First-principles data

At the ωB97X level, Sr2Si3O8 [C2/m] shows a calculated smallest direct gap of 10.81 eV and a median energy of the optical transitions of 19.88 eV. At the hybrid DFT (HSE06) level, stannite Ag$_2$Se$_4$SiZn (under biaxial strain of -0.5% in the (001) plane) shows a calculated smallest direct gap of 1.525 eV, an energy relative to the unstrained cell of 0.258 meV/atom and a mean in-plane stress, positive in tension of -0.312 GPa. According to r2SCAN+rVV10, C$_3$H$_6$MoN$_2$O$_6$ [P2$_1$/m] (at a pressure of 1.5 GPa) has a calculated smallest direct gap of 2.971 eV. According to HSE06+D3, C$_{30}$H$_{12}$O$_4$ [P-1] (at a pressure of 2 GPa) has a calculated smallest direct gap of 2.005 eV and a hole mass (harmonic mean over directions) of 1.454 m_e. Measurements on C30H12O4 (P-1) find an optical gap of 2.2 eV (film, UV-vis absorption onset). At the MN12-SX level, MgCd2Te3 [Cc] (+0.5% uniaxial strain along [010]) shows a calculated smallest direct gap of 2.066 eV. According to DD-r2SCANH, CCl$_3$F$_3$Ge [C2/m] (ε_[100] = +3%, uniaxial) has a calculated smallest direct gap of 9.389 eV. According to HSE06+D3, HfPt$_2$S$_2$Se$_4$ [P3m1] has a calculated smallest direct gap of 1.556 eV. At the hybrid DFT (HSE06) level, Ag$_2$SSe$_2$Si [Cmc2$_1$] shows a calculated smallest direct gap of 2.317 eV and a hole mass (harmonic mean over directions) of 0.949 m_e. According to DFT (r2SCAN), Be$_2$SSe [I-42d] (under biaxial strain of -3% in the (100) plane) has a calculated smallest direct gap of 2.959 eV. At the DD-r2SCANH level, AgAlInLiS$_4$ [I-4] (sheared by +0.75% between the [001] and [100] axes) shows a calculated smallest direct gap of 3.738 eV. At the hybrid DFT (HSE06) level, CsInAs [C2/m] shows a calculated smallest direct gap of 1.447 eV. At the DSH level, C$_2$H$_5$PO$_2$ [P1] (at a pressure of 4 GPa) shows a calculated smallest direct gap of 8.198 eV.